Calculated properties

Crystal	Space group	System	Functional	Calculated band gap E_g [eV]	expt.
PbZrBr₆	-	atomically thin sheet, biaxially strained in plane by +3%	HSE06@PBE	4.13	-
WTaSe₃Te	Imm2	-	PBE	0.00	-
chalcopyrite CuBS₂	-	-	HSE06	2.76	optical gap 3.61 eV (at an unstated temperature, by diffuse reflectance, on a powder)
ordered Ge₀.₂₅Si₀.₇₅	P2₁/m	-	optB88-vdW	0.49	-
Ga₅ScN₆	P3m1	fixed Ga₅AlN₆ cell	LDA	2.35	-
SnW₂S₃Se₃	-	atomically thin sheet	HSE06	0.00	-
PdPtSe₂S₂	-	atomically thin sheet, uniaxially strained by +0.75% along a shortest lattice vector	HSE06@PBE	2.09	-
MgZn₂O₃	Cm	uniaxial strain ε = +2.4% along [100]	PBE	1.46	MgZn2O3 (alloy, P63mc): band gap 3.99 eV (film, optical transmission)
HMnO2	P21/c	-1.5% uniaxial strain along [100]	LDA	0.00	-
Li₂O	Pn-3m	-	HSE06	4.23	Li2O (Fm-3m): band gap 8.0 eV
BaZn₂	Imma	under biaxial strain of -1% in the (001) plane	PBE	0.00	-
M'-YTaO4	P2/c	-	PBEsol	3.97	optical gap 5.1 eV (at an unstated temperature, from absorption and luminescence, on a powder)